DFT results

| compound | symmetry | system | method | remark | result | lab value |
|---|---|---|---|---|---|---|
| AgTlS2 | P-4m2 | - | r2SCAN | - | ΔEf -0.2 eV/atom | - |
| Fr2RbH3 | I4/mmm | -3% biaxial strain in the (100) plane | PBEsol | without LO-TO splitting | top zone-centre optical mode 687 cm-1 | - |
| ZrTi₄HfN₆ | P3m1 | - | PET-OMAD-S (machine-learned potential) | - | incompressibility 254 GPa | - |
| ZrTe (zirconium monotelluride) | P4/nmm | +2.4% biaxial strain in the (001) plane | PET-OMAD-S+D3(BJ) (machine-learned potential) | - | volume per atom 23 Å3/atom | unstrained ZrTe (P-6m2): volume = 23.68 Å³/atom (diffraction) |
| BaRaCaWO₆ | F4̄3m | - | r2SCAN+D3(BJ) | - | conduction-band effective mass 0.82 m₀ | - |
| CoPt2 | Immm | - | r2SCAN-L | - | volume per atom 14 Å3/atom | - |
| TiWSe2Te2 | P-6m2 | - | vdW-DF-cx | - | computed band-gap energy 0.0 eV | - |
| Ca₄H₆BrCl | C2/m | - | r2SCAN | - | orientationally averaged electronic relative permittivity εr,∞ 4.276; long-wavelength index of refraction (isotropic average) 2.068 | - |
| SnGeO₄ | Cmmm | - | HSE06 | - | computed band-gap energy 2.9 eV | - |
| HfZrTiTe₆ | P312 | - | HSE06+D3(BJ) | - | lowest optical-branch frequency at the BZ center (negative for an imaginary mode) 71.68 cm-1 | - |
| V₅Mo₂ | R3̄m | - | HSE06 | doubtful | DOS within ~0.2 eV of EF 0.874 states/eV per atom | - |
| γ-lithium metaaluminate | - | - | PBEsol | without LO-TO splitting | top zone-centre optical mode 824 cm-1 | - |
| TaRu | Cmmm | - | r2SCAN | - | DOS within ~0.4 eV of EF 0.767 states/eV per atom | - |
| Be5Cu | F-43m | - | PBEsol | - | volume per atom 8 Å3/atom | - |
| Fr₄Au₄Se₃S | Imm2 | - | r2SCAN | - | direction-averaged hole mass mh (harmonic mean) 0.869 m₀; largest normal-mode wavenumber at the simulation cell's Brillouin-zone center 324.1 cm-1; E_mix (ref. FrAuSe and FrAuS, both Cmcm) 0.942 meV/atom | - |
| W₂SnP | P4mm | - | HSE06 | without LO-TO splitting | top zone-centre optical mode 350 cm-1 | - |
| LaHBrI | R3m | at 0.5 GPa | r2SCAN0 | - | computed band-gap energy 5.4 eV | - |
| NiCo₂Pd | P4mm | - | PBEsol | - | DOS within ~0.2 eV of EF 1.033 states/eV per atom; mean carrier speed at the Fermi energy 3.296 10⁵ m/s; near-EF spin polarization -65.43 %; GH 104.3 GPa; polycrystalline Young's modulus (Hill) 270.9 GPa; c11 399.7 GPa | - |
| ZrTiAu | I4mm | - | MS2 | - | computed band-gap energy 0.0 eV | - |
| LuH₂Br | R3̄m | - | LDA | - | volume per atom 14 Å3/atom | - |
| Cd₃HgTe₄ | R3m | +0.75% uniaxial strain along [1-100] | HSE06 | - | volume per atom 35 Å3/atom | - |
| Ti₄S₇O | P1 | - | MACE-MPA-0 (machine-learned potential) | doubtful | GH 15.30 GPa; polycrystalline Young's modulus (Hill) 37.28 GPa; Poisson's ratio from the Hill-averaged bulk and shear moduli 0.218; polycrystalline P-wave velocity 3.840 km s⁻¹; transverse acoustic velocity vT in polycrystalline form 2.305 km s⁻¹; elastic Debye temperature θD 276.2 K | - |
| ZrAl3-type Pd3In | I4/mmm | +2% uniaxial strain along [001] | PBEsol | - | volume per atom 16 Å3/atom | - |
| ZnAl₂Se₄ (zinc aluminum selenide) | I4̄2m | -1% biaxial strain in the (110) plane | HISS | - | computed lowest direct bandgap 3.514 eV; elastic strain energy 1.694 meV/atom; average in-plane stress (tensile positive) -1.160 GPa | unstrained ZnAl2Se4 (I-4): band gap = 3.52 eV (13 K, optical energy gap) |